DFT results

As measured, Te (P3121) has a highest zone-centre phonon of 141 cm⁻¹ (Raman at room temperature). Within PBEsol+D3(BJ), Te (space group P3121, No. 152) (remark: doubtful: it relaxed to a cell whose proportions differ from the given one's by over 8%; without LO-TO splitting) is found to have a top optical phonon of 128 cm-1.

MgY4Se7 (space group Cm, No. 8) (+2% uniaxial strain along [010]) was studied in PBEsol, where its lattice constant a equals 12.93 Å, its lattice constant b equals 3.998 Å, its lattice constant c equals 11.81 Å, its density equals 5.262 g/cm³, its mean distance to the nearest neighbour equals 2.766 Å and its shortest distance from Mg to its first shell of neighbours equals 2.657 Å.

Within r2SCAN, YNiHgGe2 (space group I-4m2, No. 119) (+0.75% biaxial strain in the (001) plane) is found to have a volume of 18.7 Å³/atom.

Measurements on unstrained TiN (Fm-3m) find a volume of 9.49 Å³/atom (diffraction). osbornite (TiN) (+1% biaxial strain in the (001) plane) was studied in MEAM (force field), where its volume equals 9.7 Å³/atom.

Ag3CuCl4 (space group I-42m) was studied in HSE06, where its volume equals 25.6 Å³/atom.

Within PBEsol, Pb5SeTe4 (space group R-3m, No. 166) is found to have a shear modulus (Hill average) of 27.62 GPa, a Young's modulus (Hill average) of 69.15 GPa, an elastic constant C11 of 82.04 GPa, an elastic constant C12 of 21.47 GPa and an elastic constant C13 of 36.20 GPa.

LaPtSi (space group I41md, No. 109) was studied in PET-OMat-S (machine-learned potential), where its lowest optical phonon at the zone centre (negative if imaginary) equals 65.05 cm⁻¹.

CsGeSe3 (space group P-1) was studied in DSH, where its calculated band gap equals 2.86 eV.

VAu5 (space group Amm2) was studied in PBEsol, where its lattice constant a equals 4.751 Å, its lattice constant b equals 8.497 Å, its lattice constant c equals 4.900 Å, its density equals 17.39 g/cm³, its mean distance to the nearest neighbour equals 2.792 Å and its mean distance from V to its 12 nearest neighbours equals 2.845 Å.

MoPt2-type VPt2 was studied in PBEsol, where its density of states within about 0.2 eV of the Fermi level equals 0.677 states/eV per atom and its mean Fermi velocity equals 4.701 10⁵ m/s.

ZnGa2GeN4 (space group Pmm2) was studied in rVV10 (remark: doubtful: it includes the strain energy of another functional's geometry), where its energy of formation equals -0.30 eV/atom.

Within PBEsol, Ga4BAs5 (space group R3m, No. 160) is found to have an elastic constant C44 of 42.99 GPa, a Poisson's ratio (Hill average) of 0.248, a Vickers hardness (empirical estimate) of 7.012 GPa, a longitudinal speed of sound in a polycrystal of 5.111 km/s, a transverse speed of sound in a polycrystal of 2.960 km/s and an elastic Debye temperature of 355.6 K.

Within WC, Cs2MnF2Cl4 (space group I4/mmm, No. 139) is found to have an energy of formation of -1.90 eV/atom.

RbNaMg2As2 (space group P4mm, No. 99) was studied in HSE06, where its calculated smallest direct gap equals 1.533 eV.

Within r2SCAN+SOC, Sc2Au3In2 (space group R-3m, No. 166) (on the lattice of Sc2Rh3In2) is found to have a density of states within about 0.2 eV of the Fermi level of 0.531 states/eV per atom.

Within PBEsol, Ta2Al3 (space group C2/m) (on the lattice of V2Al3) is found to have a phonon-limited resistivity at 300 K of 24.3 μΩ cm.

MnSn (space group P213, No. 198) (on the lattice of MnGe) was studied in PBEsol, where its lowest optical phonon at the zone centre (negative if imaginary) equals 124.3 cm⁻¹.

Zn2Sb2O7 (space group C2/m, No. 12) was studied in r2SCAN-L, where its hole mass (harmonic mean over directions) equals 2.808 m_e.

Within HISS, inverse perovskite Sc3InN (-3.6% uniaxial strain along [110]) is found to have a calculated band gap of 0.00 eV.

Within r2SCAN, KNa2PO3S (space group Cm, No. 8) is found to have a shortest distance from O to its first shell of neighbours of 1.535 Å and a longest distance from O to its first shell of neighbours of 1.536 Å.

MgPt2Si (space group I4/mmm, No. 139) was studied in SCAN+rVV10, where its volume equals 14.0 Å³/atom.

Within r2SCAN, TiRu2IrAl2 (space group Cmmm, No. 65) is found to have a volume of 13.7 Å³/atom.

LiCu3 (space group Pm-3m, No. 221) was studied in PBEsol, where its volume equals 11.4 Å³/atom.

BeZnGeTe4 (space group I-4) was studied in PBEsol, where its volume equals 27.6 Å³/atom.